Calculated properties

Experiment gives ScBO3 (R-3c) a volume of 9.93 Å³/atom (diffraction). Calculations on calcite-type ScBO₃ [R3̄c] with PBEsol yield a mean atomic volume of 10.0 Å³/atom. Calculations on Ti2P2As3I3 [Cm] (-3% uniaxial strain along [010]) with PBE+D3(BJ) yield a calculated E_gap of 0.00 eV. Calculations on Ti3Mo3Al4 [Amm2] with optB88-vdW yield a mean atomic volume of 15.8 Å³/atom. Calculations on CuC5N3H4S [P21] (at 4 GPa) with r²SCAN+D3(BJ) (remark: doubtful) yield an effective mass of electrons of 2.69 m0. Calculations on trigonal VSiCSn [P3m1] with MS2 yield a DOS within ~0.2 eV of EF of 0.330 states/eV per atom, a mean Fermi velocity ⟨vF⟩ of 3.672 10⁵ m/s, a spin polarisation near the Fermi level of 36.00 % and a largest local spin magnetic moment μ_spin of 2.521 μ_B. With PBE, we obtain for tetragonal BaPdF₄ [I4/mcm] a calculated E_gap of 1.34 eV. Calculations on monoclinic ScYAl₂N₄ [Pm] with PET-MAD-S 1.6 (machine-learned potential) yield a lowest zone-center optical phonon frequency (negative if imaginary) of 137.0 1/cm. Calculations on rhombohedral ordered CdSn₀.₅Ge₀.₅O₃ [R3] with PBEsol yield a mean atomic volume of 11.3 Å³/atom. With SevenNet-0 (machine-learned potential), we obtain for cubic NbZn₃ [Pm3̄m] (fixed VZn₃ cell) a polycrystalline longitudinal sound velocity of 5.577 km s⁻¹, an aggregate shear-wave velocity VS of 2.544 km s⁻¹ and a Debye temperature derived from elastic moduli of 353.5 K. With LAK, we obtain for monoclinic GeSiCSn [Pm] (-1.5% equibiaxial strain in (010)) a DOS within ~0.2 eV of EF of 0.291 states/eV per atom. With r2SCAN, we obtain for rhombohedral Al₂NP [R3m] (+1.6% [11̄00] uniaxial strain) a lowest zone-center optical phonon frequency (negative if imaginary) of 162.1 1/cm. With rev-vdW-DF2, we obtain for a free-standing 2D crystal of Mo₃Se₄Te₂ an enthalpy of formation of -0.28 eV per atom. Calculations on monoclinic Zr₃W₃C₅ [Cm] with vdW-DF2 yield a DOS within ~0.4 eV of EF of 0.376 states/eV per atom. With r2SCAN, we obtain for Ba2ZrTiO6 [P4/mmm] a unit-cell parameter a of 4.120 Å, a length of lattice vector c of 8.170 Å, a density of 6.104 g cm⁻³ and an average distance from each atom to its closest neighbor of 2.182 Å. With PBEsol, we obtain for orthorhombic NaGeNO [Pca2₁] (applied [001]–[010] shear of +4.5%) (remark: doubtful) a directionally averaged hole effective mass (harmonic mean) of 2.853 m0. Calculations on trigonal W₂PtSe₂Te₄ [P3m1] (fixed Cr₂PtSe₂Te₄ cell) with PBEsol (remark: doubtful) yield a DOS within ~0.2 eV of EF of 0.367 states/eV per atom.